DFT results

## IrCuAl4 (I422, no. 97), (100) surface plane, 6.0 Å thick
DFT (PBEsol) results
work function Φ: 4.33 eV

## K4HgP2 (R-3m, no. 166), with +0.8% equibiaxial strain applied parallel to (0001)
DFT (PBEsol) results
cell parameter a: 5.654 Å
lattice parameter c: 26.81 Å
experiment: unstrained K4HgP2 (R-3m): a = 5.671 Å (single crystal, single-crystal X-ray diffraction)